Simulation summary

CuF4Pd (space group P21/c, #14) by r2SCAN+rVV10 → volume per atom 13 Å³/atom
AgBSe2 (space group P-1, #2) by r2SCAN+rVV10 → volume per atom 24 Å³/atom
IrPSe (space group Pca21, #29) by r²SCAN → volume per atom 17 Å³/atom
Mg6HfO8 (space group Fm-3m) by r²SCAN → volume per atom 10 Å³/atom
AsIn3O7 (space group C2221, #20) by r²SCAN → volume per atom 11 Å³/atom
Ba(BF4)F (space group Pmn21) by r²SCAN → volume per atom 14 Å³/atom
LiAlMo2O8 (space group P-1) by r²SCAN → volume per atom 12 Å³/atom [lab value: volume = 12.83 Å³/atom (diffraction)]
C2NTi6 (space group P42/mnm, #136) by r²SCAN → volume per atom 13 Å³/atom